DFT results

In experiments on Ga2Se3 (Cc), a = 6.661, b = 11.652, c = 6.649 Å (X-ray powder diffraction, on the paper's own axes). Within PBEsol, beta-Ga2Se3 (space group Cc) is found to have a lattice constant a of 6.663 Å, a lattice constant b of 11.66 Å and a lattice constant c of 6.654 Å.

In the lab, SrFe2As2 (I4/mmm) shows a = 3.928, c = 12.392 Å (tetragonal ThCr2Si2-type (122), powder X-ray diffraction) and a density of 6.098 g/cm³ (ThCr2Si2 type, single crystal, 250 K, single-crystal x-ray diffraction). SrFe2As2 (space group I4/mmm) was studied in PBE (remark: doubtful), where its lattice constant a equals 3.969 Å, its lattice constant c equals 11.60 Å, its density equals 6.343 g/cm³, its mean distance to the nearest neighbour equals 2.509 Å and its shortest distance between two atoms equals 2.315 Å.

Within r²SCAN, a P_Ge center (site 2 of 7) in ordered Si0.5Ge0.5 (space group R3m) (14.3% P substitution) is found to have a lattice constant a of 3.928 Å, a lattice constant c of 65.92 Å, a mean distance from the doped site to its 4 nearest neighbours of 2.348 Å and a change in volume per atom of -1.740 %.

Si2GeN4 (space group P1) was studied in PBE, where its lattice constant a equals 5.772 Å, its lattice constant b equals 7.949 Å and its lattice constant c equals 7.982 Å.

Within PBE, a Sn_Bi center in Au4PbBi (space group I-4m2) (-0.8% biaxial strain in the (001) plane, 1/4 doping) is found to have a lattice constant a of 5.697 Å, a lattice constant c of 8.116 Å, a mean distance from the doped site to its 16 nearest neighbours of 3.376 Å and a change in volume per atom of -0.380 %.

Fe2PdNiSb12 (space group P-1) was studied in PBE, where its lattice constant a equals 7.964 Å, its lattice constant b equals 7.998 Å and its lattice constant c equals 8.001 Å.

O substituting for N in Ca2NCl (space group P-3m1) (1 in 9) was studied in PBE, where its lattice constant a equals 3.615 Å, its lattice constant c equals 6.858 Å, its mean distance from the doped site to its 6 nearest neighbours equals 2.471 Å and its change in volume per atom equals -0.592 %.

ScTiN2 (space group P3m1) was studied in PBEsol, where its lattice constant a equals 3.058 Å and its lattice constant c equals 15.02 Å.

A Ge_Ga center (site 2 of 3) in ordered Ga0.375Al0.625As (space group P3m1) (1 in every 9 substituted) was studied in PBE, where its lattice constant a equals 4.060 Å, its lattice constant c equals 26.70 Å, its mean distance from the doped site to its 4 nearest neighbours equals 2.556 Å and its change in volume per atom equals 0.433 %.

A N_O center in rutile (TiO2) (1 in every 16 substituted) was studied in r²SCAN, where its lattice constant a equals 4.609 Å, its lattice constant c equals 2.964 Å, its mean distance from the doped site to its 3 nearest neighbours equals 2.014 Å and its change in volume per atom equals 0.891 %.

An I_Te center in PtTe2 (space group P-3m1) (1 in every 18 substituted) was studied in r²SCAN+D3(BJ), where its lattice constant a equals 4.039 Å, its lattice constant c equals 5.358 Å, its mean distance from the doped site to its 3 nearest neighbours equals 2.853 Å and its change in volume per atom equals 1.369 %.

Within r²SCAN, a Cl_O center (next to 1 Al and 2 Ta) in alumotantite (AlTaO4) (6.25% Cl substitution) is found to have a lattice constant a of 4.580 Å, a lattice constant b of 11.32 Å, a lattice constant c of 4.858 Å, a mean distance from the doped site to its 3 nearest neighbours of 2.376 Å and a change in volume per atom of 4.450 %.

Experimentally, TiSi2 (Fddd) has a = 4.8, b = 8.268, c = 8.552 Å (diffraction, on the paper's own axes) and a density of 3.9 g/cm³ (orthorhombic). C54 TiSi2 was studied in PBEsol, where its lattice constant a equals 4.758 Å, its lattice constant b equals 8.177 Å, its lattice constant c equals 8.505 Å, its density equals 4.177 g/cm³, its mean distance to the nearest neighbour equals 2.523 Å and its shortest distance between two atoms equals 2.517 Å.

Experiment gives CaAg (Cmcm) a = 4.052, b = 11.447, c = 4.644 Å (single crystal, single-crystal X-ray diffraction, on the paper's own axes). Within PBE, CaAg (space group Cmcm) is found to have a lattice constant a of 4.117 Å, a lattice constant b of 11.36 Å, a lattice constant c of 4.687 Å, a density of 4.481 g/cm³, a mean distance to the nearest neighbour of 3.048 Å and a shortest distance between two atoms of 2.893 Å.

MgCd2ZnO4 (space group Pm) was studied in r²SCAN, where its lattice constant a equals 5.224 Å, its lattice constant b equals 3.418 Å and its lattice constant c equals 6.181 Å.

In the lab, SnS2 (P-3m1) shows a = 3.64, c = 5.87 Å (trigonal) and a density of 4.5 g/cm³ (berndtite, synthetic). berndtite (SnS2) (space group P-3m1) was studied in PBE+D3(BJ), where its lattice constant a equals 3.670 Å, its lattice constant c equals 5.777 Å, its density equals 4.505 g/cm³, its mean distance to the nearest neighbour equals 2.584 Å and its mean spacing of the layers equals 5.777 Å.